First-principles data

1. CaMnSnO4 in Imma, +3% uniaxial strain along [100]: rigid-ion Morse (force field) average volume per atom 14.0 Å³/atom
2. orthorhombic Sr₂PdO₃ in Immm, +1.5% (100) biaxial strain: MACE-MPA-0 (machine-learned potential) (remark: without LO-TO splitting) highest-frequency Γ mode without LO–TO splitting 476 cm-1
3. Fe2Co3Ni3 in Pmmm, -2.4% uniaxial strain along [100]: MEAM (force field) average volume per atom 11.2 Å³/atom
4. orthorhombic Y₃Sc₄InN₈ in Pmmm: DFT-PBEsol average volume per atom 12.6 Å³/atom
5. orthorhombic ordered Ga₀.₅Al₀.₅ in Cmmm: DFT-PBEsol ΔHf 0.01 eV/atom
6. rhombohedral HfSiGe₂ in R3m: PET-MAD-S 1.6 (machine-learned potential) (remark: without LO-TO splitting) highest-frequency Γ mode without LO–TO splitting 345 cm-1
7. hexagonal Pt₆GeSi₂ in P6̄2m, +1% (0001) biaxial strain: PW91 theoretical band gap 0.00 eV
8. orthorhombic Bi₂AlFeO₆ in Amm2: revTPSS (remark: doubtful: it includes the strain energy of another functional's geometry) ΔHf -1.64 eV/atom
9. stannite Cu2CdSnSe4 in I-42m: DFT-PBE (remark: doubtful: it includes the strain energy of another functional's geometry) ΔHf -0.37 eV/atom
10. LiNbO3-type LiTaO₃, -2.4% (112̄0) biaxial strain: DFT-PBEsol (remark: doubtful) hole effective mass (harmonic mean over directions) 2.132 m0
11. hexagonal AgSn₂AsBr₂ in P6̄m2: SevenNet-l3i5 (machine-learned potential) lowest optical-branch frequency at the BZ center (negative for an imaginary mode) -40.96 cm-1
12. monoclinic ordered Si₀.₅Ge₀.₅ in Pm, -1% (001) biaxial strain: Tersoff (force field) E_strain 2.738 meV atom⁻¹, average in-plane stress (tensile positive) -2.075 GPa
13. SnSb₂Te₄, free-standing 2D crystal, uniaxially strained in-plane by +6%, normal to a shortest lattice vector, remaining dimensions unchanged: DFT-PBEsol average nearest-neighbour interatomic distance 3.055 angstrom, out-of-plane distance between the outermost atoms 10.69 angstrom, shortest Te–neighbor distance in the first coordination shell 2.993 angstrom, maximum first-shell bond length around tellurium 3.188 angstrom
14. tetragonal Pb₂SnTiO₆ in P4/mmm: DFT-PBE ΔHf -1.69 eV/atom
15. TlGaTe2 in P4/mmm: DFT-PBEsol ΔHf -0.02 eV/atom
16. rhombohedral LaCo₂Si in R3̄m: SevenNet-0 (machine-learned potential) average volume per atom 17.3 Å³/atom
17. NiAuCo2In2 in P3m1: WC theoretical band gap 0.00 eV
18. Ge2Ga2S5 in P-3m1: rev-vdW-DF2 average volume per atom 19.4 Å³/atom
19. rhombohedral K₄ZnP₂ in R3̄m: DFT-PBE average volume per atom 35.0 Å³/atom; vs experiment: volume = 34.53 Å³/atom (diffraction)
20. cubic HfCo₂ in Fd3̄m: DFT (LDA) lowest optical-branch frequency at the BZ center (negative for an imaginary mode) 105.2 cm-1
21. Te2V2O9 in Fdd2, -1% biaxial strain in the (001) plane: DFT-PBE E_strain 0.700 meV atom⁻¹, average in-plane stress (tensile positive) -0.544 GPa
22. SnZrSe2Te2, sheet: DFT (LDA) (remark: doubtful) DOS near EF (about ±0.2 eV) 0.231 states/eV per atom
23. hexagonal ordered MoS₀.₅Se₁.₅ in P6̄m2: DFT (LDA) hole effective mass (harmonic mean over directions) 1.031 m0
24. FeIr3Sn4 in R3, +2.4% biaxial strain in the (0001) plane: DFT-r2SCAN (remark: not the ground state; doubtful: it includes the strain energy of another functional's geometry) E_strain -1.251 meV atom⁻¹
25. rhombohedral MgZnSn₂O₆ in R3: DFT-PBE average volume per atom 11.7 Å³/atom
26. monoclinic ordered W₀.₅Mo₀.₅O₃ in P2₁, +0.8% (001) biaxial strain: DFT-PBEsol average volume per atom 14.0 Å³/atom
27. rhombohedral K₂SeBr₃I₃ in R3m: DFT-PBEsol hole effective mass (harmonic mean over directions) 0.812 m0
28. NiAs-type MoN in P63/mmc, -0.75% uniaxial strain along [1-100]: DFT-PBEsol unit cell dimension a 2.814 angstrom, cell parameter along the c axis 5.645 angstrom, D_calc 9.391 g/cm³, average nearest-neighbour interatomic distance 2.153 angstrom, shortest Mo–neighbor distance in the first coordination shell 2.153 angstrom, maximum first-shell bond length around molybdenum 2.156 angstrom; vs experiment: unstrained MoN (phase not stated): density = 9180 kg/m³
29. double perovskite Ba₂LiReO₆: DFT-PBE D_calc 6.780 g/cm³, average nearest-neighbour interatomic distance 2.131 angstrom, unit cell dimension a 8.205 angstrom; vs experiment: a = 8.118 Å (cubic ordered perovskite)
30. tetragonal La₄Ni₃O₁₀ in I4/mmm, +1.5% [001] uniaxial strain, lateral dimensions fixed: DFT-PBEsol (remark: doubtful) net magnetization 0.01 μ_B/atom
31. tetragonal TiTaC₂ in P4/mmm, uniaxial strain ε = -1% along [100]: MACE-MPA-0 (machine-learned potential) lowest optical-branch frequency at the BZ center (negative for an imaginary mode) 192.7 cm-1
32. monoclinic GaAlO₃ in Cm, +0.8% (001) biaxial strain: PET-MAD-S 1.6 (machine-learned potential) E_strain 1.575 meV atom⁻¹, average in-plane stress (tensile positive) 3.088 GPa